{"compound": "CdSr2RhO5", "space_group": "Immm", "system": "-0.75% (001) biaxial strain", "method": "PBEsol", "mean atomic volume [Å³/atom]": 13.8}
{"compound": "Hf3Ta2WN6", "space_group": "P3m1", "method": "SevenNet-l3i5 (machine-learned potential)", "mean atomic volume [Å³/atom]": 11.1}
{"compound": "C5H6N2O5", "space_group": "P-1", "system": "+1.2% (001) biaxial strain", "method": "r²SCAN+D3(BJ)", "mean atomic volume [Å³/atom]": 9.1, "expt.": "unstrained C5H6N2O5 (P-1): volume 9.51 Å³/atom (298 K, diffraction)"}
{"compound": "Y4SiGeTe2", "space_group": "P2/m", "method": "r2SCAN", "mean atomic volume [Å³/atom]": 27.7}
{"compound": "Fe3AlN4", "space_group": "R3m", "system": "+1.2% (0001) biaxial strain", "method": "PBEsol", "mean atomic volume [Å³/atom]": 9.6}
{"compound": "Cu2ScIn5P4S4", "space_group": "I-42m", "method": "PBEsol", "mean atomic volume [Å³/atom]": 23.1}
{"compound": "Sn3Ge12Pb", "space_group": "P3m1", "method": "PBEsol", "mean atomic volume [Å³/atom]": 26.0}
{"compound": "GaAl3P4", "space_group": "P-43m", "method": "SevenNet-0 (machine-learned potential)", "mean atomic volume [Å³/atom]": 20.9}
{"compound": "LiScPdGe", "space_group": "P4_222", "method": "PBEsol", "mean atomic volume [Å³/atom]": 16.0}
{"compound": "Sc2Co9Ga", "space_group": "P4/mmm", "method": "BEEF-vdW", "mean atomic volume [Å³/atom]": 12.6}
{"compound": "Si", "space_group": "P42/mnm", "method": "PBEsol", "mean atomic volume [Å³/atom]": 23.0, "expt.": "Si (Fd-3m): volume 20.02 Å³/atom (300 K, diffraction)"}
{"compound": "SnGe12Si3", "space_group": "Pm", "method": "PBEsol", "mean atomic volume [Å³/atom]": 23.0}
{"compound": "TaCo2", "space_group": "Fd-3m", "system": "-1.5% biaxial strain in the (001) plane", "method": "r2SCAN", "remark": "doubtful", "mean atomic volume [Å³/atom]": 12.7, "expt.": "unstrained TaCo2 (Fd-3m): volume 12.59 Å³/atom (diffraction)"}
{"compound": "Ti4FeRh", "space_group": "P4/mmm", "method": "SevenNet-0 (machine-learned potential)", "mean atomic volume [Å³/atom]": 15.0}
{"compound": "Fe2Pt7", "space_group": "P-31m", "method": "MACE-MPA-0 (machine-learned potential)", "mean atomic volume [Å³/atom]": 15.0}
{"compound": "BaLi2SiS3Se", "space_group": "P1", "method": "PBEsol", "remark": "doubtful: it relaxed to a cell whose proportions differ from the given one's by over 8%", "mean atomic volume [Å³/atom]": 22.2}
{"compound": "Ti2AlN", "space_group": "P6_3/mmc", "method": "r2SCAN", "mean atomic volume [Å³/atom]": 13.1}
{"compound": "SrPbO3", "space_group": "Imma", "method": "MACE-MPA-0 (machine-learned potential)", "mean atomic volume [Å³/atom]": 15.4, "expt.": "SrPbO3 (Pnma): volume 14.54 Å³/atom (diffraction)"}
{"compound": "WGe2 (tungsten digermanide)", "space_group": "I4/mmm", "system": "+2.4% (110) biaxial strain", "method": "PBEsol", "mean atomic volume [Å³/atom]": 15.5}
{"compound": "MoPt5Cu4", "space_group": "P4/mmm", "method": "r2SCAN", "mean atomic volume [Å³/atom]": 13.8}
{"compound": "Hf4NbN4", "space_group": "I4/m", "method": "PET-MAD-S 1.6 (machine-learned potential)", "mean atomic volume [Å³/atom]": 12.6}
{"compound": "NiAgAl3", "space_group": "Cm", "method": "PET-OMat-S (machine-learned potential)", "mean atomic volume [Å³/atom]": 15.3}
{"compound": "TaCo3", "space_group": "R-3m", "method": "EAM (force field)", "mean atomic volume [Å³/atom]": 12.3, "expt.": "volume 12.21 Å³/atom (diffraction)"}
{"compound": "2H-WSSe", "method": "rev-vdW-DF2", "mean atomic volume [Å³/atom]": 19.2}